Calculations on Ba2SeH2 in I4/mmm with SCAN0 yield a computed smallest direct gap of 3.912 eV.
With HSE06 hybrid DFT, we obtain for Mg2Sn3S3Se2 in R-3m a computed smallest direct gap of 0.621 eV.
With evGW0@r²SCAN, we obtain for GaAlSeS in P3m1 (-2% biaxial strain in the (0001) plane) a computed smallest direct gap of 3.748 eV.
Calculations on YSeCl in F-43m (on the lattice of LaSeCl) with HSE06 hybrid DFT yield a computed smallest direct gap of 3.479 eV and a median energy of the optical transitions of 6.401 eV.
With DFT (PBEsol), we obtain for MgCdS2 in P-4m2 a computed smallest direct gap of 2.006 eV.
With HSE12s, we obtain for BiTe2 in C2/m a computed smallest direct gap of 0.797 eV.
With HLE17, we obtain for Cs4SiCN4 in C2/m a computed smallest direct gap of 1.900 eV.
With r2SCAN meta-GGA, we obtain for In2GaN3 in P-3m1 (-0.75% uniaxial strain along [0001]) a computed smallest direct gap of 1.134 eV.
Calculations on MgBe2As2 in P-3m1 with vdW-DF2 yield a computed smallest direct gap of 2.090 eV.
With r2SCAN meta-GGA, we obtain for ScAl4P3Se3 in Pmm2 a computed smallest direct gap of 0.819 eV.
With DD-RSH-CAM, we obtain for AgAlSiO4 in I-4 a computed smallest direct gap of 7.297 eV.
Calculations on chalcopyrite BeGeN2 with rMS-RPBEl yield a computed smallest direct gap of 3.550 eV. Measurements on BeGeN2 (Pmc21) find a band gap of 4.9 eV (powder, diffuse reflectance).
With r²SCAN+D3(BJ), we obtain for GaAlTeS in P3m1 (-0.8% biaxial strain in the (0001) plane) a computed smallest direct gap of 1.342 eV.
With r²SCANh, we obtain for geikielite (MgTiO3) in R-3 a computed smallest direct gap of 4.991 eV. As measured, MgTiO3 (R-3) has a band gap of 3.7 eV (298 K).
With RS-DDH+SOC, we obtain for ScGaF6 in R-3 a computed smallest direct gap of 12.35 eV.
With M06-SX, we obtain for PtSeO4 in I-4 a computed smallest direct gap of 3.838 eV.
Calculations on GeSiO4 in Cmmm (+4.5% shear strain between [001] and [100]) with PBEsol0 yield a computed smallest direct gap of 5.933 eV.
Calculations on Cs2K2Mg4SbP3 in I4mm (on the lattice of Cs2K2Mg4SbAs3) with HSE06 hybrid DFT yield a computed smallest direct gap of 1.786 eV.
Calculations on MgZn3Se2Te2 in P3m1 (-2.4% biaxial strain in the (0001) plane) with DFT-LDA yield a computed smallest direct gap of 0.500 eV.
With HISS, we obtain for Ca2LaBiO6 in R-3 a computed smallest direct gap of 5.375 eV, a shear modulus (Hill average) of 64.32 GPa, a Young's modulus (Hill average) of 164.8 GPa, an elastic constant C11 of 235.7 GPa, an elastic constant C12 of 102.4 GPa and an elastic constant C13 of 71.93 GPa.
Calculations on CdHfF6 in Fm-3m with DFT (PBEsol) yield a computed smallest direct gap of 6.136 eV.
Calculations on TaIrGe in F-43m (+2% biaxial strain in the (110) plane, other dimensions held) with r2SCAN meta-GGA yield a computed smallest direct gap of 1.836 eV.
Calculations on BaBe2PAs in I4mm with MN12-SX yield a computed smallest direct gap of 0.534 eV.
With r2SCAN meta-GGA, we obtain for MoN2 in P-6m2 (-3% biaxial strain in the (0001) plane, other dimensions held) a computed smallest direct gap of 1.451 eV.
Calculations on Li3TaO4 in C2/m (+1% biaxial strain in the (001) plane) with DSH yield a computed smallest direct gap of 5.709 eV. In the lab, unstrained Li3TaO4 (alloy, Fm-3m) shows a smallest direct gap of 4.95 eV (diffuse reflectance).
With HSE06 hybrid DFT, we obtain for RbCaBr3 in Pm-3m a computed smallest direct gap of 5.537 eV.
Calculations on Lu4S3O4 in Amm2 (on the lattice of Y4S3O4) with SCAN+rVV10 yield a computed smallest direct gap of 2.267 eV.
With HSE06 hybrid DFT, we obtain for Mg2CdZnO4 in P3m1 a computed smallest direct gap of 2.449 eV.
With HSE06 hybrid DFT, we obtain for kesterite Ag2ZnSnTe4 a computed smallest direct gap of 0.897 eV.
Calculations on Al3PAsSb in C222 (-3% uniaxial strain along [010]) with r2SCAN meta-GGA yield a computed smallest direct gap of 1.527 eV.
Calculations on InAlBP3 in P3m1 (on the lattice of InAlBAs3) with DFT-LDA (remark: doubtful: the gap is so narrow that the bands may be crossed or inverted) yield a computed smallest direct gap of 0.113 eV.
Calculations on Be3ZnSe4 in P-43m (+1.5% biaxial strain in the (110) plane, other dimensions held) with PBEsol+D3 yield a computed smallest direct gap of 2.759 eV.